Simulation summary

When a neutral Te vacancy (V_Te) (site 2 of 4) in Cd4ZnSeTe4 (space group Cm, No. 8) (30-atom supercell, elemental reference states) is calculated with DFT (LDA) (remark: doubtful: it includes the strain energy of another functional's geometry), the formation enthalpy is 3.05 eV.
When Mg3BN3 (space group P4/mmm, No. 123) is calculated with hybrid DFT (HSE06), the volume is 10.6 A^3/atom. Experimentally, Mg3BN3 (P63/mmc) has a volume of 12.46 Å³/atom (diffraction).